{"formula": "SrFe2O6", "sg": "P-31m", "xc": "SevenNet-l3i5 (machine-learned potential)", "remark": "not the ground state", "elastic constant C44 [GPa]": 34.27, "Poisson's ratio (Hill average)": 0.322, "longitudinal speed of sound in a polycrystal [km/s]": 5.491, "transverse speed of sound in a polycrystal [km/s]": 2.812, "elastic Debye temperature [K]": 398.6}
{"formula": "silver gallium tin oxide AgGaSnO₄", "sg": "I-4", "xc": "DFT-r2SCAN", "lowest optical phonon at the zone centre (negative if imaginary) [cm⁻¹]": 52.41}
{"formula": "intermetallic Ag₅In", "sg": "P-62m", "xc": "vdW-DF3-opt1", "energy of formation [eV/atom]": 0.0}
{"formula": "sodium lanthanum bismuth sulfide Na₂LaBiS₄", "sg": "P2/m", "xc": "PBEsol+D3(BJ)", "volume [Å³/atom]": 23}
{"formula": "indium aluminum sulfide InAlS₂", "sg": "Ima2", "xc": "DFT-HSE06", "calculated band gap [eV]": 1.8}
{"formula": "Ru2CoAl3", "sg": "P4/mmm", "xc": "PET-OMat-S (machine-learned potential)", "bulk modulus [GPa]": 185}
{"formula": "Y3Sb2Te", "sg": "P-3m1", "xc": "DFT-PBEsol", "remark": "without LO-TO splitting", "top optical phonon [cm-1]": 181}
{"formula": "ScZn2", "sg": "Imma", "case": "on the lattice of TmZn2", "xc": "DFT (LDA)", "density of states within about 0.4 eV of the Fermi level [states/eV per atom]": 0.771}
{"formula": "MgIn2Se4", "sg": "I-42m", "case": "+1.6% biaxial strain in the (110) plane", "xc": "DFT-PBEsol", "volume [Å³/atom]": 28}
{"formula": "barium selenide BaSe₃", "sg": "P-42₁m", "case": "at the lattice parameters of BaTe₃", "xc": "DFT (LDA)", "calculated smallest direct gap [eV]": 0.883, "expt.": "unstrained BaSe3 (P-421m): smallest direct gap 1.7 eV (powder, optical absorption edge)"}
{"formula": "In6N3S2O", "sg": "C2/m", "xc": "DFT-PBEsol", "density of states within about 0.4 eV of the Fermi level [states/eV per atom]": 0.253}
{"formula": "LiTaTe2", "sg": "P63/mmc", "xc": "DFT-HSE06", "volume [Å³/atom]": 22}
{"formula": "intermetallic Pd₂Au₇", "sg": "P-31m", "xc": "rSCAN", "density of states within about 0.4 eV of the Fermi level [states/eV per atom]": 0.353}
{"formula": "Au₆BSn₂", "sg": "Fm-3m", "case": "at the lattice parameters of Ni₆BSn₂", "xc": "HSE12", "remark": "doubtful", "density of states within about 0.2 eV of the Fermi level [states/eV per atom]": 0.276}
{"formula": "platinum nickel sulfide PtNi₃S₆", "sg": "R3", "xc": "DFT-HSE06", "energy of formation [eV/atom]": -0.3}
{"formula": "Rb₂CsKAg₄S₄", "sg": "C2/m", "case": "-1% equibiaxial strain in (100)", "xc": "DFT-PBEsol", "lowest optical phonon at the zone centre (negative if imaginary) [cm⁻¹]": 44.73}
{"formula": "ZrWNb2", "sg": "Fm-3m", "xc": "rSCAN", "density of states within about 0.2 eV of the Fermi level [states/eV per atom]": 1.344, "mean Fermi velocity [10⁵ m/s]": 4.957}
{"formula": "LiO", "sg": "P-62m", "case": "at 3 GPa", "xc": "DFT-HSE06", "calculated band gap [eV]": 4.0, "expt.": "LiO (P63/mmc) at ambient pressure: optical gap 3.0 eV (powder, 295 K, UV/Vis diffuse reflectance)"}
{"formula": "intermetallic ScNiMg", "sg": "P-62m", "xc": "DFT-r2SCAN", "phonon-limited resistivity at 300 K [μΩ cm]": 78}
{"formula": "NbRu2In", "sg": "Fm-3m", "case": "on the lattice of HfRu2In", "xc": "DFT (LDA)", "density of states within about 0.2 eV of the Fermi level [states/eV per atom]": 0.114}
{"formula": "wurtzite-stannite MnCu₂SiS₄", "xc": "PET-OMat-S (machine-learned potential)", "volume [Å³/atom]": 19}
{"formula": "Sr2AuO2Br", "sg": "R-3m", "xc": "BEEF-vdW", "energy of formation [eV/atom]": -2.2}
{"formula": "LaHgAsO", "sg": "P4/nmm", "xc": "optB88-vdW+U", "calculated band gap [eV]": 0.2}
{"formula": "Nb₄TeS", "sg": "Imma", "xc": "rev-vdW-DF2", "density of states within about 0.4 eV of the Fermi level [states/eV per atom]": 0.629}